Sr2TiSnO6 (P4/m) (-2.25% biaxial strain in the (110) plane) was studied in rev-vdW-DF2, where its mean electron mass equals 0.45 electron masses.
LaScO3 (lanthanum scandium oxide) (P21/m, #11) was studied in PW91, where its mean electron mass equals 0.80 electron masses.
Within GGA-PBEsol, KCrAs2S7 (C2, #5) ((001) in-plane biaxial strain of +0.8%) is found to have a mean electron mass of 0.35 electron masses.
Sc3Ga3WO12 (R3, #146) (lattice parameters set to In3Ga3WO12 values) was studied in GGA-PBE (remark: doubtful), where its mean electron mass equals 3.99 electron masses.
Within DFT-LDA, GeC3O8 (C2, #5) (+4.5% biaxial strain in (001), no Poisson relaxation) is found to have a mean electron mass of 0.94 electron masses.
Within GGA-PBE, ordered Zr0.25Hf0.75O2 (Cmmm, #65) (strained +5.4% in shear between [001] and [100]) is found to have a mean electron mass of 0.84 electron masses.
Within optB86b-vdW, In2AlPAs2 (Imm2, #44) is found to have a mean electron mass of 0.05 electron masses.
Within rev-vdW-DF2, MnI2 (manganous iodide) (C2/m, #12) (remark: doubtful) is found to have a mean electron mass of 1.38 electron masses.
SrAg4CdO4 (C2, #5) was studied in r2SCAN+rVV10, where its mean electron mass equals 0.51 electron masses.
matlockite-type BaFI (P4/nmm, #129) (uniaxially strained by -0.75% along [110]) was studied in GGA-PBE, where its mean electron mass equals 0.53 electron masses.
Within WC, cubic lanthanum aluminium oxide (uniaxially strained by -3% along [110]) is found to have a mean electron mass of 0.53 electron masses.
Pb2ScTaO6 (lead scandium tantalum oxide) (Pmm2, #25) was studied in DFT-LDA, where its mean electron mass equals 1.01 electron masses.
Within GGA-PBEsol, RbKCd2F6 (P4/mmm, #123) is found to have a mean electron mass of 0.43 electron masses.
Within optB86b-vdW+U, CdMn3Se4 (P3m1) is found to have a mean electron mass of 0.09 electron masses.
InGaScN3 (I4mm, #107) was studied in GGA-PBE (remark: doubtful: the gap is so narrow that the bands may be inverted), where its mean electron mass equals 0.12 electron masses.
Within GGA-PBE, RbSrLaTeO6 (F-43m, #216) (at 1.5 GPa) is found to have a mean electron mass of 0.55 electron masses.
Sc2Ge2Te5 (P-3m1) was studied in rev-vdW-DF2, where its mean electron mass equals 0.50 electron masses.
Within WC, Pb2HfZrO6 (P4/mmm) (remark: doubtful) is found to have a mean electron mass of 0.27 electron masses.
Within PW91, BaNi2As2O8 (R-3) (on the lattice of BaNi2P2O8) (remark: doubtful) is found to have a mean electron mass of 4.83 electron masses.
Within GGA-PBEsol, ordered Si0.5Ge2.5N4 (Pm, #6) is found to have a mean electron mass of 0.29 electron masses.
tetragonal trizinc diphosphide was studied in GGA-PBE, where its mean electron mass equals 0.15 electron masses.
Within LDA+U, HfZrO4 (R-3m) (on the lattice of HfTiO4) is found to have a mean electron mass of 0.72 electron masses.
Within GGA-PBE, In2GaAlS6 (P-6m2) is found to have a mean electron mass of 0.10 electron masses.
Within vdW-DF-cx, alpha-PbF2 (Pnma) is found to have a mean electron mass of 0.92 electron masses.
LaSbO3 (P21/m, #11) was studied in DFT-LDA, where its mean electron mass equals 2.46 electron masses.
Within GGA-PBEsol, Ga5AlP6 (Cm, #8) ((001) in-plane biaxial strain of +4.5%) is found to have a mean electron mass of 0.31 electron masses.
KBiTi2O6 (Fm-3m, #225) (lattice parameters set to KBiHf2O6 values) was studied in r2SCAN+SOC (remark: doubtful), where its mean electron mass equals 0.40 electron masses.
A two-dimensional crystal of BiSbI6 (+2% uniaxial strain along the shortest lattice vector) was studied in DFT-LDA, where its mean electron mass equals 0.50 electron masses.
WZ indium monophosphide was studied in AM05, where its mean electron mass equals 0.05 electron masses. Experimentally, InP (P63mc) has an electron mass of 0.078 m_e (nanostructure, along c, magneto-photoluminescence up to 29 T).
Within r2SCAN+rVV10, Ga6Al2P7As (P3m1, #156) is found to have a mean electron mass of 0.30 electron masses.
Hf2PtNiGe2 (P-4m2) was studied in r2SCAN+rVV10, where its mean electron mass equals 0.67 electron masses.
Within SCAN, ordered Mg0.5Zn0.5Te (P-4m2, #115) ((110) in-plane biaxial strain of +1.6%) is found to have a mean electron mass of 0.14 electron masses.